Formula & Symmetry & Case & Method & Remark & Result & measured \\
\hline
aluminum hafnium niobium oxide AlHfNbO6 & P-31c, No. 163 & - & PBEsol & - & static dielectric constant 38.8 & - \\
sodium lead chloride NaPbCl3 & Pm, No. 6 & - & PBEsol & - & calculated energy gap 3.38 eV & - \\
Sc2WC2 & C2/c & - & HSE06 & - & mean density of states in a window of roughly ±0.2 eV centred on E_F 0.319 states/eV per atom & - \\
RbClF & I4/mmm, No. 139 & - & DD-r2SCANH+SOC & - & calculated energy gap 6.90 eV & - \\
tungsten titanium carbide W3TiC4 & Pmm2, No. 25 & - & HISS+SOC & - & calculated energy gap 0.00 eV & - \\
Fe6Sn3Si2Ge & Immm, No. 71 & - & r2SCAN & - & polycrystalline longitudinal elastic wave velocity v_l 5.143 km/s; polycrystalline shear wave velocity 1.902 km/s; elastic Debye temperature θ_D 274.9 K & - \\
Co2Pt2IrAl & P4mm & - & LDA+SOC & - & mean density of states in a window of roughly ±0.2 eV centred on E_F 1.169 states/eV per atom; max. atomic spin moment m_s 1.765 μ_B; largest single-atom μ_orb (magnitude) 0.085 μ_B & - \\
monoclinic HfO2 & - & +3% uniaxial deformation along [001] & HSE06 & - & calculated min. direct gap 5.831 eV & unstrained HfO2 (monoclinic, P21/c): smallest direct gap = 5.61 eV (powder, 300 K, diffuse reflectance) \\
beryllium mercury telluride BeHg3Te4 & I-42m, No. 121 & - & PBEsol & without LO-TO splitting & highest phonon wavenumber at q = 0 (without LO–TO splitting) 428 cm⁻¹ & - \\
ordered Mg0.25Zn0.75S0.5Te0.5 & C2, No. 5 & -0.8% uniaxial deformation along [100] & r2SCAN & without LO-TO splitting & highest phonon wavenumber at q = 0 (without LO–TO splitting) 350 cm⁻¹ & - \\
barium ruthenium phosphide BaRuP & P4/nmm, No. 129 & - & HISS & - & mean density of states in a window of roughly ±0.2 eV centred on E_F 0.439 states/eV per atom & - \\
FeZn & Pm-3m & - & PBEsol+SOC & - & net spin moment 1.12 μB per atom & - \\
lead cadmium selenide PbCdSe2 & Pmc21, No. 26 & - & PBEsol & - & frequency of the lowest Γ-point optical mode (negative values denote imaginary frequencies) 13.19 cm⁻¹; average ε_∞ 8.266; n_∞ (orientational average) 2.875 & - \\
yttrium thallium tin iodide YTlSnI6 & P312, No. 149 & - & MS-PBEl & doubtful & electron effective mass m* 0.98 m0 & - \\
Tl2PtIBr5 & I4mm & - & LDA & - & volume 28.4 Å³ per atom & - \\
P2Se3 & P-3m1, No. 164 & - & RPA@r2SCAN & - & ΔH_f 0.13 eV/atom & - \\
ordered Mg0.25Zn0.75S & P-4m2, No. 115 & - & HSE06 & - & calculated min. direct gap 3.589 eV & Mg0.25Zn0.75S (alloy, P63mc): band gap = 3.95 eV (film, 300 K, optical transmission) \\
Ti-V compound TiV3 & P4/mmm, No. 123 & - & vdW-DF3-opt1 & - & mean density of states in a window of roughly ±0.2 eV centred on E_F 1.980 states/eV per atom; average band velocity magnitude at E_F 3.137 10⁵ m/s; G_Hill 26.28 GPa; Young's modulus E in the Hill approximation 74.98 GPa; C11 205.7 GPa; C12 164.3 GPa & - \\
strontium silver copper silicide SrAgCuSi2 & I-4m2, No. 119 & - & r2SCAN & - & resistivity ρ at 300 K 11.8 μΩ-cm & - \\
kotulskite (PdTe) & - & -2.25% uniaxial deformation along [0001] & PBEsol & without LO-TO splitting & highest phonon wavenumber at q = 0 (without LO–TO splitting) 210 cm⁻¹ & - \\
rubidium potassium gold arsenide RbKAuAs & P21/m, No. 11 & biaxially strained by -2.25% in the (010) plane & r2SCAN & without LO-TO splitting & highest phonon wavenumber at q = 0 (without LO–TO splitting) 211 cm⁻¹ & - \\
ordered Mg0.5Zn0.5O & P4/mmm, No. 123 & - & HSE12s & - & calculated energy gap 4.11 eV & Mg0.5Zn0.5O (alloy): band gap = 4.5 eV (film, metastable solid solution) \\
VAs2 & C2/m & - & LDA & - & volume 15.3 Å³ per atom & - \\
lanthanum platinum palladium phosphide La2PtPdP2 & P-6m2, No. 187 & biaxially strained by -1% in the (0001) plane & r2SCAN & - & a-axis lattice constant 4.206 Å; unit cell dimension c 8.203 Å; D_calc 8.474 g cm⁻³; nearest-neighbor distance averaged over all atoms 2.677 Å; distance from platinum to the closest atom in its first coordination shell 2.428 Å; longest Pt–neighbour distance in the first coordination sphere 2.428 Å & - \\